{"formula": "HfTa3Ge", "sg": "P4/nmm", "xc": "PBE", "volume [Å³/atom]": 19}
{"formula": "rhombohedral Ta₅GeC₄", "sg": "R3m, #160", "xc": "r²SCAN", "volume [Å³/atom]": 12}
{"formula": "G-phase Al₁₆Ni₇Zr₆", "xc": "r²SCAN", "volume [Å³/atom]": 15}
{"formula": "monoclinic iron antimonate (FeSbO₄)", "sg": "P2/c, #13", "xc": "r²SCAN", "volume [Å³/atom]": 12}
{"formula": "rhombohedral TaB₃", "sg": "R3̄m, #166", "xc": "r²SCAN", "volume [Å³/atom]": 10}
{"formula": "monoclinic MnCoO₃", "sg": "C2/m, #12", "xc": "r²SCAN", "volume [Å³/atom]": 10}
{"formula": "monoclinic Ni₃SrO₆", "sg": "C2/m, #12", "xc": "r2SCAN+U", "volume [Å³/atom]": 12}
{"formula": "tetragonal rubidium ferrite (RbFeO₂)", "sg": "I4̄2d, #122", "xc": "r2SCAN+U", "volume [Å³/atom]": 17, "measured": "RbFeO2 (Pbca): volume = 16.86 Å³/atom (298 K, diffraction)"}
{"formula": "V3P", "sg": "Pm-3n", "xc": "PBE", "volume [Å³/atom]": 12}
{"formula": "cubic ThRb₂I₆", "sg": "Fm3̄m, #225", "xc": "HSEsol", "volume [Å³/atom]": 47}
{"formula": "orthorhombic CrZrGe", "sg": "Pnma, #62", "xc": "PBE", "volume [Å³/atom]": 17}
{"formula": "Cs2HgGeF6", "sg": "Fm-3m", "xc": "r²SCAN", "volume [Å³/atom]": 21}